beta-MnS / revTPSS / lattice constant a 5.486 Å [measured: a = 5.61 Å (β (red), zinc blende)]
delta-NV / AM05 / energy of formation -1.08 eV per atom [measured: formation enthalpy -217 kJ/mol (298 K)]
RbInS2 (C2/c) / optB88-vdW / volume 30.0 Å³ per atom [measured: volume 29.33 Å³/atom (diffraction)]
α-NaO$_{3}$V (C2/c, #15) / r²SCAN / theoretical least direct gap 3.63 eV [measured: band gap 3.1 eV (powder, 295 K, diffuse reflectance)]
ClNa / GGA-PBEsol / theoretical least direct gap 5.00 eV [measured: band gap 8.8 eV (single crystal, approximate, from Wannier-Mott exciton series limit)]
AgBiP2S6 (P-1), on the r2SCAN+rVV10 structure / HSE06 with spin-orbit coupling / theoretical band gap 1.56 eV [measured: band gap 1.7 eV (powder, 295 K, diffuse reflectance)]
spinel Cr$_{2}$FeO$_{4}$ / r²SCAN+rVV10 / theoretical least direct gap 0.72 eV [measured: Cr2FeO4 (Fddd): band gap 2.5 eV (single crystal, 10 K, optical conductivity onset from reflectivity)]
hexagonal O$_{3}$Pr$_{2}$ / RPBE / energy of formation -3.07 eV per atom [measured: formation enthalpy -432.5 kcal/mol, or -3.751 eV/atom (hexagonal, 298 K)]
CdCl2-type NiCl2 (R-3m) / DFT-LDA / theoretical band gap 0.64 eV [measured: band gap 4.7 eV]
PtS (P4$_{2}$/mmc, #131) / HSE06+D3 / theoretical band gap 1.67 eV [measured: optical gap 0.8 eV (300 K, direct)]
CrC6O6 (Pnma) / r²SCAN+D4 / volume 14.6 Å³ per atom [measured: volume 14.88 Å³/atom (11 K, diffraction)]
MnP-type GePt (Pnma, #62) / r²SCAN+D3 / energy of formation -0.48 eV per atom [measured: formation enthalpy -91 kJ/mol (by direct synthesis calorimetry)]
L10 RhTi / revPBE+D3 / longitudinal speed of sound 5.82 km/s / transverse speed of sound 2.66 km/s / Debye temperature 369 K [measured: RhTi (phase not stated): Debye temperature 383 K (calorimetric)]
N$_{4}$Th$_{3}$ (R$\bar{3}$m, #166) / revTPSS / energy of formation -1.63 eV per atom [measured: formation enthalpy -1290 kJ/mol, or -1.91 eV/atom (298 K, direct measurement of the heat of formation)]
bytízite (Cu$_{3}$SbSe$_{3}$) / BEEF-vdW / lattice constant a 8.096 Å / lattice constant b 10.633 Å / lattice constant c 7.207 Å [measured: a = 7.987, b = 10.614, c = 6.837 Å (diffraction, on the paper's own axes)]
SrCd2Sb2 (P-3m1) / r²SCAN+D3 / lattice constant a 4.719 Å / lattice constant c 7.805 Å [measured: a = 4.709, c = 7.822 Å (diffraction)]